At the GW (G0W0 from HSE06) level, SbNS₂Cl₆ (space group #71) shows a calculated Eg^dir of 4.673 eV. According to r²SCAN, CaAu3Ni2 (space group P6/mmm) (remark: doubtful: the cells may be in different spin or electronic states, so their differences needn't come from the stated change) has a DOS near EF (about ±0.2 eV) of 0.496 states/eV per atom. According to HSE, MnGe₃SSe₃ (space group #8) (remark: not the ground state) has a net magnetization of 0.6 μB per atom. According to HSE06+D3, C4H10F4SiS2 (space group P21/c) (on the lattice of C4H10F4GeS2) has a calculated Eg^dir of 6.716 eV. As measured, AlFe2B2 (Cmmm) has an ordered moment of 1.22 μB (for Fe, 5 K, SQUID saturation magnetization per Fe atom). At the LDA (VWN) level, AlFe₂B₂ (space group #65) shows a DOS near EF (about ±0.2 eV) of 0.662 states/eV per atom, a spin polarization P close to the Fermi level of -7.00 % and a largest local spin magnetic moment μ_spin of 1.012 μ_B. At the MACE-MPA-0 (machine-learned potential) level, InBAs₂ (space group #160) shows an enthalpy of formation of 0.2 eV/atom. At the r2SCAN+D3(BJ) level, TiPd₃TeSe₇ (space group #8) shows an enthalpy of formation of -0.5 eV/atom. At the GGA-PBEsol level, In₃Au₃Ni₃Pd (space group #156) shows a DOS near EF (about ±0.2 eV) of 0.513 states/eV per atom. At the MACE-MPA-0 (machine-learned potential) level, Cu₃LaO₄ (space group #223) (remark: without LO-TO splitting) shows a maximum zone-center phonon frequency (no LO-TO splitting) of 489 cm^-1. At the PET-OMat-S (machine-learned potential) level, AgBaNaGeS₄ (space group #82) shows an incompressibility of 38 GPa. According to GGA-PBEsol, orthorhombic perovskite bismuth indate (space group #33) (+2.25% biaxial strain in (100), no Poisson relaxation) has a median photon energy hν for optical transitions of 5.548 eV, a strain energy of 7.659 meV per atom and an average in-plane stress (tensile positive) of 4.085 GPa. At the r²SCAN level, CeCuHf2N4 (space group Cmcm) (+2.4% biaxial strain in the (001) plane) shows a net magnetization of 0.1 μB per atom. At the GGA-PBEsol level, WCrN₂ (space group #160) (magnetic configuration: parallel) shows a DOS near EF (about ±0.4 eV) of 0.668 states/eV per atom, a spin polarization P close to the Fermi level of 29.12 % and a largest local spin magnetic moment μ_spin of 1.478 μ_B. At the r²SCAN level, IrBaSiO₆ (space group #149) (shear strain of +2.25% between the [0001] and [11-20] directions) shows a net magnetization of 0.3 μB per atom. According to GGA-PBEsol, PdLi₂Sr (space group #63) has a lowest optical-branch frequency at the BZ center (negative for an imaginary mode) of 46.41 cm^-1. At the SevenNet-0 (machine-learned potential) level, TlSeO₂F (space group #11) (remark: without LO-TO splitting) shows a maximum zone-center phonon frequency (no LO-TO splitting) of 821 cm^-1.